Calculated properties

Formula  Symmetry  Case  Functional  V/N [Å^3/atom]  measured
Al8P5Sb3  Pm  +1.5% biaxial strain in the (010) plane  DFT-PBEsol  23.8  -
BaGaNiSr  R3m, #160  under 2 GPa  DFT-r2SCAN  31.4  -
HfNY  P-6m2, #187  -  DFT-HSE06  17.6  -
SrTa2O6  C2/m  -  DFT-HSE06  14.7  SrTa2O6 (Pnma): volume 13.12 Å³/atom (diffraction)
Cu3InMg4  P4/mmm, #123  -  DFT-PBEsol  16.7  -
orthorhombic osmium diboride  Pmmn, #59  -  DFT-PBEsol  9.0  volume 9.18 Å³/atom (diffraction)
BiMg2O6Sb  R-3, #148  -  DFT-PBEsol  13.2  -
LuMgNO  P4/mmm, #123  -  PET-OMAD-S (machine-learned potential)  11.6  -
As2S3 (arsenious sulfide)  Pnma, #62  -  rVV10  22.7  As2S3 (P21/c): volume 23.38 Å³/atom (diffraction)
ScW4Zr  F-43m, #216  -  r2SCAN+SOC  18.4  -
1T-palladium diselenide  P-3m1, #164  under 1 GPa  rVV10  20.8  PdSe2 (Pbca) at ambient pressure: volume 21.20 Å³/atom (diffraction)
CaMg2CdO4  Cmmm  -  DFT-r2SCAN  11.7  -
Al6O12W  R-3, #148  -  SCAN+rVV10  9.0  -
AlBaHfIr  F-43m, #216  -  DFT-r2SCAN  20.4  -
BInNP  P3m1, #156  -  LAK  14.3  -
O8Si3Ti  P-4, #81  -  DFT-PBEsol  17.3  -
Ag2AlSr2  Immm, #71  -  DFT-PBEsol  26.2  -
MgPb2SnTe4  R3m, #160  -  DFT-r2SCAN  32.2  -
Br4Li3Na  Pm-3m, #221  -  DFT-r2SCAN  22.4  -
GeIn2O6Zn  R-3, #148  -  DFT-r2SCAN  11.1  -
BaCu2Al  R-3m  -  DFT-r2SCAN  23.0  -
GeSi3  I-42d  +1.5% uniaxial strain along [100]  GFN1-xTB (tight binding)  22.7  -
Pb3S3Se2Sn2  R3m, #160  under 0.5 GPa  SevenNet-0 (machine-learned potential)  27.1  -
Au2NbW  Pmmm, #47  -  DFT-r2SCAN  16.8  -